As measured, SnMnCu2S4 (I-42m) has an ordered moment of 4.28 μB (single crystal, for Mn, 2 K, single-crystal neutron diffraction). We ran PBEsol on stannite SnMnCu2S4 (I-42m, tetragonal) and found that its average DOS within approximately ±0.4 eV of the Fermi level is 0.179 states/eV per atom, its spin polarisation in the vicinity of the Fermi level is 14.13 % and its maximum local spin moment is 3.988 Bohr magnetons.
We ran PBE on the (010) orthorhombic PdGe surface (7.2 Å thick film) and found that its average DOS within approximately ±0.4 eV of the Fermi level is 0.437 states/eV per atom.
When the (11-20) surface of Zn2SeS (P3m1) (5.8 Å film) is calculated with PBE, the ionization potential is 5.93 eV.
When a neutral V_W center (site 2 of 2) in W3NbSe8 (P-6m2, hexagonal) (36-atom supercell, elemental reference states) is calculated with PET-OMat-S (machine-learned potential) (remark: doubtful: it includes the strain energy of another functional's geometry), the ΔEf is 4.05 eV.
We ran PBE on a Sb_Sn center in SnTiS4 (Imma, orthorhombic) (1 out of 6) (remark: doubtful: it includes the strain energy of another functional's geometry) and found that its substitution energy E_sub is 0.46 eV.
We ran LDA on IrCdSr3O6 (R-3c, rhombohedral) (remark: doubtful) and found that its average DOS within approximately ±0.4 eV of the Fermi level is 0.365 states/eV per atom and its spin polarisation in the vicinity of the Fermi level is -26.66 %.
We ran PBEsol0 on YLa3O6 (R-3, rhombohedral) and found that its computed band-gap energy is 5.97 eV.
As measured, Ru (hcp, P63/mmc) has a work function of 4.71 eV (298 K). We ran LDA on the (111) fcc Ru surface (8.8 Å thick film) and found that its WF is 5.30 eV.
We ran PBEsol on a neutral As_P center (site 2 of 2) in ordered In0.5Ga0.5P0.75As0.25 (Pmm2, orthorhombic) (32-atom supercell, elemental reference states) and found that its ΔEf is 0.14 eV.
In the lab, Al2SiO5 (Pnma) shows a formation enthalpy of -2590 kJ/mol, or -3.35 eV/atom (298.15 K, solution calorimetry and heat capacities). We ran PBE on sillimanite (Al2SiO5) and found that its formation energy per atom is -2.94 eV atom⁻¹.
We ran LDA on MgCaSiCO6 (R3, rhombohedral) (remark: doubtful: the cell and its end members may not have kept one structure) and found that its alloy formation enthalpy from the R-3 parent compounds CaMgC2O6 and CaMgSi2O6 is 130.0 meV per atom.
We ran SevenNet-l3i5 (machine-learned potential) on a neutral Al interstitial in Al4SiO8 (C2/m) (26-atom cell, from the pure elements) and found that its ΔEf is 2.99 eV.
We ran vdW-DF-C09 on the (11-20) ordered LiTa0.5Nb0.5O3 surface (R-3, rhombohedral) (10.3 Å thick film) (remark: doubtful: the cells may differ in a second way, such as a distortion that only some of them made, so their differences needn't come from the stated change) and found that its computed band-gap energy is 3.14 eV.
We ran PET-OMat-S (machine-learned potential) on AlTlPAs (Pm, monoclinic) and found that its average volume per atom is 25.7 Å³ per atom.
When the (100) ZrO2 surface (Pca21, orthorhombic) (10.6 Å thick film) is calculated with BLYP, the ionization potential is 6.95 eV.
We ran PBE+D3(BJ) on a two-dimensional structure of ZnSn2O3 (P21/m, monoclinic) (number of layers: 2) and found that its computed smallest direct gap is 1.269 eV.